DFT (LDA) gives a trigonal GaAlAsSb(11-20) slab (space group P3m1, no. 156) (film 4.2 angstroms in thickness) an E_vac − E_VBM of 5.39 eV.
revTPSS gives a rhombohedral Al5PAs3Sb(11-20) slab (space group R3m, no. 160) (film 6.1 angstroms in thickness) an E_vac − E_VBM of 5.20 eV.
PBEsol+D3 predicts that the (0 0 1) surface of tetragonal CdO (cadmium monoxide) (space group P4_2/mnm, no. 136) (film 7.2 angstroms in thickness) has an E_vac − E_VBM of 5.52 eV.
DFT (r2SCAN) gives a tetragonal In2BAlN4(1 0 0) slab (space group I-4, no. 82) (film 11.4 angstroms in thickness) an E_vac − E_VBM of 5.24 eV.
LDA+U gives a wurtzite copper monochloride(10-10) slab (space group P6_3mc, no. 186) (film 6.6 angstroms in thickness) an E_vac − E_VBM of 6.53 eV.
HSE06@PBE predicts that a 2D sheet of BiSb3Te6 has an E_vac − E_VBM of 5.12 eV.
DFT (PBE) gives the (1 0 1) surface of tetragonal InTe (indium(II) telluride) (space group I4/mcm, no. 140) (film 8.1 angstroms in thickness) an E_vac − E_VBM of 4.21 eV.
As measured, MoS2 (2H monolayer, P63/mmc) has an ionisation energy of 6.02 eV (monolayer, UPS). rSCAN gives a 2D sheet of rhombohedral moly disulfide (number of layers: 3) (remark: doubtful) an E_vac − E_VBM of 5.64 eV.
RPBE gives the (100) surface of YSc2InN4 (space group I4/mmm) (7.0 Å film) an E_vac − E_VBM of 3.34 eV.
HSE06@PBE predicts that the (001) surface of rock-salt RbCl (space group Fm-3m) (6.7 Å film) has an E_vac − E_VBM of 7.00 eV.
hybrid DFT (HSE06) predicts that a 2D sheet of PdPtBr4 (remark: doubtful) has an E_vac − E_VBM of 6.93 eV.
DFT (PBE) predicts that the (11-20) surface of MgCd3Se2Te2 (space group P3m1) (11.3 Å film) has an E_vac − E_VBM of 5.44 eV.
DFT (r2SCAN) predicts that a trigonal GaAl2PAs2(11-20) slab (space group P3m1, no. 156) (film 5.9 angstroms in thickness) has an E_vac − E_VBM of 5.60 eV.
Measurements on SnSe (orthorhombic (GeS-type, Pnma)) find an ionisation energy of 4.92 eV ((100) face, XPS secondary cut-off). DFT (LDA) predicts that a sheet of α-SnSe (space group Pnma) (2 layers) has an E_vac − E_VBM of 4.63 eV.
DFT (PBEsol) gives a film with its surfaces parallel to the (10-10) planes of CdTe (cadmium(II) telluride) (~12 Å thick, outermost Te replaced by S) an E_vac − E_VBM of 5.52 eV.
hybrid DFT (HSE06) predicts that the (1 0 0) surface of orthorhombic YbH2 (ytterbium(II) hydride) (space group Pnma, no. 62) (film 11.3 angstroms in thickness) (remark: 4f levels left out) has an E_vac − E_VBM of 6.09 eV.
RPBE gives a beta-trisilicon tetranitride(0001) slab (film 7.2 angstroms in thickness) an E_vac − E_VBM of 5.57 eV.
DFT (PBE) gives an orthorhombic In3Ga2P3As2(1 0 0) slab (space group Imm2, no. 44) (film 6.2 angstroms in thickness) an E_vac − E_VBM of 5.00 eV.
HSE06@PBE predicts that a 2D sheet of hexagonal InS (indium(II) sulfide) (space group P6_3/mmc, no. 194) (number of layers: 4) has an E_vac − E_VBM of 6.36 eV.
DFT (PBE) gives the (110) surface of ZrSiO4 (space group I41/amd) (9.4 Å film) an E_vac − E_VBM of 7.84 eV.
SCAN predicts that a rhombohedral InAlSbBi(11-20) slab (space group R3m, no. 160) (film 4.6 angstroms in thickness) has an E_vac − E_VBM of 4.93 eV.
Experiment gives GeSe (orthorhombic (GeS-type, Pnma)) an ionisation energy of 5.47 eV (photoemission). DFT (LDA) predicts that a 2D sheet of orthorhombic germanium(II) selenide (number of layers: 2) has an E_vac − E_VBM of 4.44 eV.
r2SCAN+D3(BJ) gives an orthorhombic SrBiO2I(1 0 0) slab (space group Cmcm, no. 63) (film 11.7 angstroms in thickness) an E_vac − E_VBM of 6.24 eV.
DFT (r2SCAN) gives the (010) surface of Ga3AlN2P2 (space group Cm) (7.0 Å film) an E_vac − E_VBM of 5.63 eV.
When Sb2Se3 (orthorhombic, Pbnm setting, Pnma) is measured, the ionisation energy is 5.13 eV ((100) face, XPS valence band edge and secondary electron cut-off). PBE+D3(BJ) gives a 2D sheet of orthorhombic Sb2Se3 (diantimony triselenide) (space group Pnma, no. 62) (1-layer) an E_vac − E_VBM of 5.17 eV.
HSE06@PBE gives a neutral Hf vacancy in a sheet of HfZrPtS6 (36-atom cell) an E_vac − E_VBM of 7.00 eV.
HSE06@PBE predicts that a trigonal Mg3SSe2(10-10) slab (space group P-3m1, no. 164) (film 6.6 angstroms in thickness) has an E_vac − E_VBM of 4.88 eV.
DFT (LDA) predicts that a trigonal TlGaPAs(11-20) slab (space group P3m1, no. 156) (film 4.1 angstroms in thickness) has an E_vac − E_VBM of 5.49 eV.
PBE0@PBE predicts that the (11-20) surface of CdZnS2 (space group P3m1) (5.9 Å film) has an E_vac − E_VBM of 7.22 eV.
DFT (PBEsol) predicts that the (0 1 0) surface of orthorhombic HfZrO4 (hafnium zirconate) (space group Pmmn, no. 59) (film 3.6 angstroms in thickness) has an E_vac − E_VBM of 6.17 eV.
DFT (PBE) gives a tetragonal Pb3SnSeTe3(1 1 0) slab (space group P4/mmm, no. 123) (film 9.7 angstroms in thickness) an E_vac − E_VBM of 4.19 eV.
DFT (PBEsol) gives a beta-NaFeO2-type zinc germanium dinitride(1 0 0) slab (film 10.9 angstroms in thickness) an E_vac − E_VBM of 5.56 eV.